Computed values

SnSi5C6 (space group P3m1) / WC / theoretical VBM–CBM gap 0.74 eV
Hf5CB4 (space group R-3m) / DFT-PBEsol / theoretical VBM–CBM gap 0.00 eV
ordered Ta0.4Nb0.6N (space group Immm) / PW91 / theoretical VBM–CBM gap 0.00 eV
RuAl2 (space group I4/mmm), at 12 gigapascals / DFT-r2SCAN (remark: doubtful: so small a gap may close between the k-points) / theoretical VBM–CBM gap 0.04 eV [experiment: RuAl2 (Fddd) at ambient pressure: band gap 0.3 eV (polycrystal, 95% dense, Arrhenius fit of resistivity above 500 K)]
SrGaSiH (space group P3m1) / GW (G₀W₀@LDA) / theoretical VBM–CBM gap 0.94 eV
ordered CdS0.6Se0.2Te0.2 (space group Imm2), at 8 gigapascals / HSE06+D3(BJ) / theoretical VBM–CBM gap 1.67 eV
LaSc2S4Br (space group P4/mmm) / DFT-r2SCAN / theoretical VBM–CBM gap 0.98 eV
H4SnN2F2 (space group C2/m), applied [001]–[010] shear of +2.25% / HSE06@PBE / theoretical VBM–CBM gap 4.59 eV
NaMo6Se8 (space group R-3) / LAK / theoretical VBM–CBM gap 0.00 eV
ordered Ge0.2Si0.8 (space group R-3m), under uniaxial strain of -0.75% in the [1-100] direction / DFT-PBE / theoretical VBM–CBM gap 0.42 eV [experiment: Ge0.2Si0.8 (alloy, amorphous): optical gap 1.62 eV (film, hydrogenated (a-Si1-xGex:H), glow discharge)]
Co3In2Bi2 (space group C2/m) / DFT-r2SCAN / theoretical VBM–CBM gap 0.00 eV
titanium tribromide (TiBr3), 2D form, both in-plane lattice constants changed by +1.5% / MS2 (remark: doubtful: the cells may be in different spin or electronic states, so their differences needn't come from the stated change) / theoretical VBM–CBM gap 0.86 eV